ScAlN2 [I41/amd], (001) surface, 6.3 Å film / LAK / calculated E$_g$: 1.86 eV
Cs2Te [Pnma], (001) surface, 11.4 Å film / DFT-PBEsol / calculated E$_g$: 1.72 eV [expt.: bulk Cs2Te (Pnma): band gap 3.3 eV]
Al$_2$PSb [R3m] / PET-MAD-S 1.6+D3(BJ) (machine-learned potential) / V/N: 24.4 Å³ per atom
CuCo$_3$(111) surface [Pm$\bar{3}$m], 4.1 Å film / DFT-PBE / work function: 5.00 eV
TaSiC$_2$ [P3m1], point defect C$_{\mathrm{i}}^{0}$, 36-atom cell / DFT-PBE / density of states N(E) averaged over approximately E$_F$ ± 0.4 eV: 0.307 states/eV per atom
AlIn$_2$ScO$_6$ [R3] / r2SCAN+rVV10 / calculated maximum gap around the Fermi energy: 3.195 eV / calculated E$_{LUMO}$ − E$_{HOMO}$: 3.195 eV
BiGaFeMn(100) surface [Pmn2$_1$], 4.1 Å film / DFT-PBEsol / γ$_{surf}$: 0.99 J m-2
Nb$_2$KRbO$_6$ [Amm2], point defect N$_{\mathrm{O}}$ (site 4 of 4), 16.7% N / DFT-PBE / total spin moment per cell: 0.915 Bohr magnetons / largest local magnetic moment (spin contribution): 0.591 Bohr magnetons
ZnCu$_3$Ce$_2$ [Cm] / MACE-MPA-0 (machine-learned potential) / VRH shear modulus G: 20.62 GPa / isotropic Young's modulus in the Voigt–Reuss–Hill (VRH) scheme: 56.07 GPa / Poisson's ratio (Hill): 0.360 / longitudinal sound velocity v$_l$ (polycrystalline): 3.507 km s⁻¹ / S-wave velocity of the polycrystalline material: 1.641 km s⁻¹ / Debye temperature (elastic): 204.8 K
Zr$_2$N [P4$_2$/mnm] / DFT (LDA) / density of states N(E) averaged over approximately E$_F$ ± 0.4 eV: 0.536 states/eV per atom
aluminum nitride (AlN) [P$\bar{6}$m2], two-dimensional structure, 4 layers / DFT (LDA) / calculated min. direct gap: 2.993 eV [expt.: AlN (F-43m): smallest direct gap 5.93 eV (film, spectroscopic ellipsometry)]
MoTiS$_2$Te$_2$ [P3m1], point defect Sb$_{\mathrm{S}}$ (next to 3 Mo), 1 in 8 / r2SCAN+D3(BJ) / density of states N(E) averaged over approximately E$_F$ ± 0.4 eV: 0.438 states/eV per atom
SnF2 [P41212], (001) surface, 6.3 Å film / HSE06@PBE / calculated min. direct gap: 4.166 eV
Ga$_2$In$_2$K(100) surface [I4/mmm], 6.9 Å film / DFT-PBEsol / work function: 3.62 eV
Cd$_2$SeTe(11$\bar{2}$0) surface [P3m1], 4.4 Å film / DFT-PBEsol / average nearest-neighbor distance: 2.614 angstrom / slab thickness between the outermost nuclei: 2.982 angstrom / smallest interatomic separation: 2.566 angstrom
O3-type sodium chromium disulfide(11$\bar{2}$0) surface, 7.1 Å film / DFT-PBEsol / largest local magnetic moment (spin contribution): 2.917 Bohr magnetons
NbTaN$_2$ [Pmm2], point defect C$_{\mathrm{N}}$ (next to 4 Nb and 2 Ta), 25% C / DFT-PBEsol / density of states N(E) averaged over approximately E$_F$ ± 0.4 eV: 0.335 states/eV per atom
RbCs$_3$F$_4$ [Pm$\bar{3}$m] / PET-MAD-S 1.6 (machine-learned potential) / V/N: 26.1 Å³ per atom
GeSiO$_4$ [Cmmm], point defect N$_{\mathrm{O}}$ (next to 2 Ge and 1 Si), 1 in 16 / DFT-PBE / ΔE$_{sub}$: 4.31 eV
tetragonal germania(001) surface, 8.7 Å film / DFT-PBEsol / ionization potential: 7.01 eV
SnBaS$_2$(010) surface [P2$_1$/c], 6.0 Å film / PET-OMat-S (machine-learned potential) / γ$_{surf}$: 0.15 J m-2
Cd$_3$ZnO$_4$ [P$\bar{4}$3m] / WC / compression modulus: 119 GPa
MgPbO2 [P4mm], neutral Mg vacancy (site 1 of 3), 24-atom cell, from the pure elements / PET-MAD-S 1.6 (machine-learned potential) (remark: doubtful: it includes the strain energy of another functional's geometry) / E$_{form}$: 7.51 eV
silver gallium telluride (AgGaTe$_2$) [I$\bar{4}$2d], (110) surface plane, 8.9 Å film / DFT-PBEsol / electron affinity χ: 3.95 eV